DFT-r2SCAN gives NiO2 (space group P2/m) a theoretical minimum direct energy gap of 0.49 eV.

HSE06+D3 predicts that CTe2 (space group Cmce) has a theoretical minimum direct energy gap of 0.90 eV, a density of 4.87 g/cm3 and a signed distance to the hull of all other phases (positive above) of 1294 meV/atom.

DFT-r2SCAN predicts that orthorhombic GaLiS2 has a theoretical minimum direct energy gap of 3.66 eV. In the lab, it shows a band gap of 3.93 eV (300 K, optical absorption).

DFT-HSE06 predicts that AlLiRb2F6 (space group Fm-3m) has a theoretical minimum direct energy gap of 9.95 eV.

DFT-HSE06 gives chalcopyrite InCuS2 (space group I-42d) a theoretical minimum direct energy gap of 1.20 eV. Experiment gives InCuS2 (I-42d) a band gap of 1.5 eV (tetragonal, direct).

DFT-HSE06 gives SrB4O7 (space group Pmn2_1) a theoretical minimum direct energy gap of 9.59 eV and a theoretical band gap with SOC of 9.22 eV. Experiment gives it an optical gap of 10.33 eV (orthorhombic Pmn21, optical absorption edge).

DFT-HSE06 gives Ga2CaN2 (space group P-6m2) a theoretical minimum direct energy gap of 2.18 eV and a theoretical band gap with SOC of 2.18 eV.

DFT-HSE06 predicts that ZrRuTe (space group F-43m) has a theoretical minimum direct energy gap of 1.82 eV.